First-principles data

crystal, space group, system, experiment, theory, remark, highest zone-center phonon [cm⁻¹]
Ba₂ClH₃, "P3̄m1, No. 164", -, -, SevenNet-0 (machine-learned potential), without LO-TO splitting, 885
hexagonal O₃TiZn, -, under biaxial strain of +1.2% in the (0001) plane, -, PBEsol, without LO-TO splitting, 673
AsBrS, "P1̄, No. 2", 4 GPa, -, LDA, without LO-TO splitting, 350
CaMoSe₄ (calcium molybdenum selenide), "I4₁/a, No. 88", -, -, PET-OMAD-S (machine-learned potential), without LO-TO splitting, 343
ZrTiNi6, Cmmm, -, -, SevenNet-0 (machine-learned potential), without LO-TO splitting, 257
ordered CaGe₂As₀.₅P₁.₅, "Pm, No. 6", sheared by +2.25% between the [010] and [001] axes, -, rVV10, without LO-TO splitting, 294
ordered BeS₀.₅Se₀.₅, "P4̄m2, No. 115", 1.5 GPa, -, HSE06, without LO-TO splitting, 653
BaO₃ (barium oxide), "Aea2, No. 41", 7.5 GPa, -, HSE06, without LO-TO splitting, 997
TaP (tantalum phosphide), "I4₁md, No. 109", -, "highest zone-centre phonon = 410.9 cm⁻¹ (non-centrosymmetric body-centred tetragonal (NbAs type), single crystal, 300 K, polarized micro-Raman)", PBEsol, without LO-TO splitting, 409
RbCdInCl6, P312, -, -, SevenNet-l3i5 (machine-learned potential), without LO-TO splitting, 245
La4N2Te3, C2/c, -, -, HSE06, without LO-TO splitting, 506
ordered Zn₀.₂₅Cd₀.₇₅Te, "R3m, No. 160", -, -, LDA, without LO-TO splitting, 191